monoclinic GeAs (C2/m, #12) by HSE06 hybrid DFT → computed electronic band gap 0.95 eV [measured: band gap 0.8 eV (monoclinic layered, single crystal, 77 K, scanning tunnelling spectroscopy)]
In₃YS₆ (P2₁/m, #11), start: r²SCAN by GW (G₀W₀@r²SCAN) → computed electronic band gap 2.18 eV
Ta₂SrBaO₇ (Cmcm, #63) by HSE06 hybrid DFT → computed electronic band gap 4.42 eV
HoBiS3 (Pnma) by HSE06 hybrid DFT (remark: 4f levels left out) → computed electronic band gap 2.37 eV